* NiSb2 (Fm-3m, No. 225): HSE06 hybrid DFT atomic volume 21.2 A^3/atom; vs experimental value: NiSb2 (Pnnm): volume 19.00 Å³/atom (diffraction)
* WAl4 (I4/m): optB88-vdW atomic volume 15.5 A^3/atom
* Sr2AgAuO4 (C2/m), -0.5% biaxial strain in the (100) plane: PET-OMat-S (machine-learned potential) atomic volume 16.1 A^3/atom
* KNbO3 (Amm2): MS-B86bl atomic volume 13.7 A^3/atom; vs experimental value: volume 12.94 Å³/atom (diffraction)
* HgMgLi2F6 (R3, No. 146): r2SCAN meta-GGA atomic volume 11.1 A^3/atom
* Hg2GeTe4 (I-4, No. 82): SevenNet-l3i5 (machine-learned potential) atomic volume 34.4 A^3/atom
* CaRbH2F (P4/mmm, No. 123): PET-MAD-S 1.6 (machine-learned potential) atomic volume 18.1 A^3/atom
* CaBaO4 (Cmmm, No. 65): SevenNet-0 (machine-learned potential) atomic volume 15.1 A^3/atom
* PdCs2Te2 (Immm, No. 71): DFT (PBEsol) atomic volume 37.0 A^3/atom
* RhVNb2 (P4/mmm, No. 123): revTPSS atomic volume 15.6 A^3/atom
* Sc6Mg2BO (Fm-3m, No. 225): HSE06 hybrid DFT atomic volume 19.7 A^3/atom
* Zn5Mg2S7 (R3m, No. 160): MACE-MPA-0 (machine-learned potential) atomic volume 21.1 A^3/atom